Simulation summary

When K2EuGeSe5 (P2_1/c) is calculated with revPBE (remark: it relaxed far from the starting structure), the unit-cell parameter a is 12.102 Å, the b lattice parameter is 10.355 Å, the lattice constant c is 9.178 Å and the unit cell parameter beta is 90.25 degrees.
When ZnCo2O4 (Fd-3m) is calculated with AM05, the unit-cell parameter a is 8.045 Å. Experiment gives it a = 8.108 Å (spinel).
We ran DFT-PBE on Ba2YGaTe5 (Cmc2_1) and found that its unit-cell parameter a is 4.500 Å, its b lattice parameter is 20.562 Å and its lattice constant c is 14.208 Å. Measurements on it find a = 4.441, b = 20.035, c = 14.053 Å (153 K, diffraction, on the paper's own axes).
We ran optB88-vdW on CsCdInTe3 (C2/c) and found that its unit-cell parameter a is 12.682 Å, its b lattice parameter is 12.684 Å, its lattice constant c is 24.682 Å and its unit cell parameter beta is 97.40 degrees.